First-principles data

We ran PBE+D4 on substitutional iodine on the selenium site (next to 3 Ga) in ordered In₀.₅Ga₀.₅Se (space group R3m) (ε_biaxial = +2%, strain plane (0001) in the ordered-cell basis, doping level 1/14) and found that its computed gap between filled and empty levels is 0.000 eV.

We ran B3LYP on a neutral sulfur-on-tungsten antisite defect (next to 6 S) in WSSe (space group P-6m2) (24-atom simulation cell) and found that its computed gap between filled and empty levels is 1.101 eV.

We ran r2SCAN+D3(BJ) on ordered InP₀.₂₅As₀.₇₅ (space group Pmm2) and found that its computed gap between filled and empty levels is 0.065 eV.

We ran HSE06 hybrid DFT on GaSr₆N₅ (space group P6₃/mcm) and found that its computed gap between filled and empty levels is 1.194 eV.

When substitutional tin on the indium site (next to 3 As and 1 P) in Ga₂In₂PAs₃ (space group R3m) (1 of 8 replaced) is calculated with DFT (PBE), the computed gap between filled and empty levels is 0.000 eV.

We ran DFT (PBEsol) on ordered PbS₀.₅Se₀.₅ (space group C2/m) and found that its computed gap between filled and empty levels is 0.195 eV and its computed widest gap near the Fermi level is 0.315 eV. Measurements on PbS0.5Se0.5 (alloy, Fm-3m) find a band gap of 0.33 eV (300 K).

When substitutional gallium on the silicon site in Ge₅Si (space group Cm) (11.1% Ga doping, in-plane biaxial strain of +1.5%, (11-20) orientation (pseudocubic {110})) is calculated with GFN1-xTB (tight binding), the computed gap between filled and empty levels is 0.000 eV.

When substitutional gallium on the germanium site (next to 1 Ge and 3 Si) in Ge₂Si₅ (space group R-3m) (x_Ga = 25%) is calculated with GFN1-xTB (tight binding), the computed gap between filled and empty levels is 0.000 eV.